{"compound": "rhombohedral BaReF₆", "space_group": "R3̄", "method": "DFT-r2SCAN", "remark": "the magnetic order is undecided", "maximum local magnetic moment [μB]": 1.48, "spontaneous magnetization [T]": 0.00, "FM stabilisation energy against the most favourable competing order [meV per magnetic atom]": 0.0}
{"compound": "tetragonal KBrF₄ (potassium tetrafluoridobromate(III))", "space_group": "I4/mcm", "method": "r2SCAN+rVV10", "D_calc [g/cm3]": 3.18, "energy above the lowest-energy combination of other phases [meV/atom]": -74, "cohesive energy (E_coh) [eV per atom]": 2.77}
{"compound": "tetragonal LiGaS₂ (lithium gallium disulfide)", "space_group": "I4̄2d", "method": "DFT-PBEsol", "D_calc [g/cm3]": 2.97, "experiment": "LiGaS2 (Pna21): density = 2.94 g/cm³ (calculated X-ray density)"}
{"compound": "tetragonal Cu₂In₂TiS₄", "space_group": "P4₂/mcm", "method": "r2SCAN+rVV10", "calculated band gap [eV]": 0.9}
{"compound": "tetragonal LaAgOS (lanthanum silver oxysulfide)", "space_group": "P4/nmm", "method": "r2SCANh", "atomic volume [Å³ per atom]": 19, "experiment": "volume = 18.53 Å³/atom (diffraction)"}
{"compound": "monoclinic Tl₂BaSnS₄", "space_group": "Cc", "method": "r2SCAN+rVV10", "D_calc [g/cm3]": 5.86, "cohesive energy (E_coh) [eV per atom]": 3.84}
{"compound": "cubic V₃Re", "space_group": "Fm3̄m", "method": "DFT-r2SCAN", "D_calc [g/cm3]": 10.46, "energy above the lowest-energy combination of other phases [meV/atom]": 0, "cohesive energy (E_coh) [eV per atom]": 5.70, "density of states at the Fermi level [per eV per atom]": 0.96}
{"compound": "hexagonal HoHg₂", "space_group": "P6/mmm", "method": "DFT-PBEsol", "E_f [eV per atom]": -0.5}